According to r2SCAN, SrRuCuSi2 [I-4m2] has a mean atomic volume of 17.7 Å³/atom.

According to PBE0, Pb2CdSnTe4 [R-3m, rhombohedral] has a mean atomic volume of 32.3 Å³/atom.

According to r2SCAN, ordered Sr0.5Ca0.5O2 [C2, monoclinic] has a mean atomic volume of 14.0 Å³/atom.

At the PET-OMAD-S+D3(BJ) (machine-learned potential) level, Au2MgSiSe2Te2 [C2, monoclinic] shows a mean atomic volume of 23.9 Å³/atom.

In experiments on Pb2SiO4 (C2), the volume is 16.01 Å³/atom (diffraction). At the MACE-MPA-0 (machine-learned potential) level, Pb2SiO4 [I4/mmm, tetragonal] shows a mean atomic volume of 13.5 Å³/atom.

In experiments on unstrained WC (P-6m2), the volume is 10.38 Å³/atom (diffraction). According to HSE06, delta-WC (+1.6% uniaxial strain along [0001]) has a mean atomic volume of 10.4 Å³/atom.

According to MACE-MPA-0+D3(BJ) (machine-learned potential), Al4SiGe3P4 [Cm, monoclinic] (-1% biaxial strain in the (001) plane) has a mean atomic volume of 20.7 Å³/atom.

According to r2SCAN, MoVAl6 [P4/mmm, tetragonal] has a mean atomic volume of 14.7 Å³/atom.